Calculated properties

monoclinic Ca3Ag2F8 (space group P2/m, no. 10) / HSE06 / volume per atom 18.7 Å³ per atom
monoclinic TlAuI6 (space group C2/m, no. 12) / r2SCAN / volume per atom 42.5 Å³ per atom
monoclinic Co8NiPt2 (space group Cm, no. 8) / EAM (force field) / volume per atom 11.6 Å³ per atom
monoclinic Sn6Se2S3 (space group C2, no. 5) / PBEsol / volume per atom 24.6 Å³ per atom
monoclinic BaSr3Ca4Sn4 (space group Pm, no. 6) / PBEsol / volume per atom 34.5 Å³ per atom
hexagonal TaZn3 (space group P-6m2, no. 187) / PBEsol / volume per atom 15.2 Å³ per atom
orthorhombic Cs2MgSn (space group Cmcm, no. 63) / vdW-DF / volume per atom 50.3 Å³ per atom
tetragonal Ir2Pt (space group I4/mmm, no. 139) / r2SCAN / volume per atom 14.6 Å³ per atom
monoclinic HfTa4C2N2 (space group C2/m, no. 12) / SG4 / volume per atom 11.9 Å³ per atom
monoclinic Cu2Al2STe3 (space group C2, no. 5) / r2SCAN / volume per atom 24.8 Å³ per atom
Pb2CdSSe2 (space group C2) / HSE06 / volume per atom 26.3 Å³ per atom
monoclinic K2NbBr2I4 (space group C2/m, no. 12) / r2SCAN / volume per atom 37.8 Å³ per atom
monoclinic CaInO2Cl (space group C2/m, no. 12) / HSE06 / volume per atom 18.5 Å³ per atom
rhombohedral Mn2Fe2Co (space group R3m, no. 160) / r2SCAN / volume per atom 10.1 Å³ per atom
LuPb2 (space group I4/mmm) / PET-OMAD-S (machine-learned potential) / volume per atom 26.9 Å³ per atom [experimental value: volume 30.03 Å³/atom (diffraction)]
monoclinic La2PdNiCu (space group P2_1/m, no. 11) / PET-OMat-S (machine-learned potential) / volume per atom 21.8 Å³ per atom
rhombohedral Sc4Ir2Pt (space group R-3m, no. 166) / PBEsol / volume per atom 18.4 Å³ per atom
rhombohedral Hf2TiS3Se3 (space group R3, no. 146) / HSE06+D3 / volume per atom 23.0 Å³ per atom
rhombohedral Ti4Ru (space group R-3m, no. 166) / PET-MAD-S 1.6 (machine-learned potential) / volume per atom 16.1 Å³ per atom
monoclinic Pd3AuSn (space group C2/c, no. 15) / r2SCAN / volume per atom 16.4 Å³ per atom
monoclinic LaY5As6 (space group C2/m, no. 12) / PET-MAD-S 1.6 (machine-learned potential) / volume per atom 25.4 Å³ per atom
In4Bi3SbO8 (space group R-3m) / r2SCAN / volume per atom 16.5 Å³ per atom
monoclinic Pb3SnTeSSe2 (space group C2/m, no. 12) / SevenNet-0 (machine-learned potential) / volume per atom 30.0 Å³ per atom
Mn2Co3PtNi2 (space group Cmmm) / r2SCAN / volume per atom 12.2 Å³ per atom
orthorhombic In3AlPAs3 (space group Pmm2, no. 25) / PET-OMat-S (machine-learned potential) / volume per atom 27.1 Å³ per atom
LaLu5Nb2O14 (space group C2/m) / HSE06 / volume per atom 13.0 Å³ per atom
Sb2Te3 (space group Fdd2) / MS-B86bl (remark: doubtful: it relaxed to a cell whose proportions differ from the given one's by over 8%) / volume per atom 35.6 Å³ per atom [experimental value: Sb2Te3 (R-3m): volume 31.97 Å³/atom (302 K, diffraction)]
trigonal FeCo3 (space group P-3m1, no. 164) / MEAM (force field) / volume per atom 11.2 Å³ per atom
Cs2TeCl4I2 (space group I4/mmm) / r2SCAN / volume per atom 37.7 Å³ per atom
rhombohedral Cs4MgP2 (space group R-3m, no. 166) / r2SCAN / volume per atom 46.4 Å³ per atom
BaAuSn (space group P63/mmc) / r²SCAN+SOC / volume per atom 31.9 Å³ per atom
cubic Ce2S3O (space group Pn-3m, no. 224) / r2SCAN / volume per atom 21.1 Å³ per atom